Calculations on Hf6NO in R-3 with PBEsol yield a volume of 16.9 Å³/atom.

Calculations on wolframite InTaO4 in P2/c with TM yield a volume of 12.2 Å³/atom. In the lab, InTaO4 (P2/c) shows a volume of 11.98 Å³/atom (diffraction).

With PET-OMAD-S (machine-learned potential), we obtain for BaCa4Te2Se3 in Cm a volume of 29.6 Å³/atom.

With r2SCAN, we obtain for LiAl2In3S4Se4 in P-4 a volume of 25.1 Å³/atom.

Calculations on W2IrPt in P4/mmm with PBEsol yield a volume of 14.9 Å³/atom.

With EAM (force field), we obtain for CoPt2Pd2 in I4/mmm a volume of 14.0 Å³/atom.

Calculations on Sc4PdIn3 in P4/mmm with SevenNet-l3i5 (machine-learned potential) yield a volume of 21.6 Å³/atom.

Calculations on Zr3Cu4Al2 in C2/m with MACE-MPA-0 (machine-learned potential) yield a volume of 16.4 Å³/atom.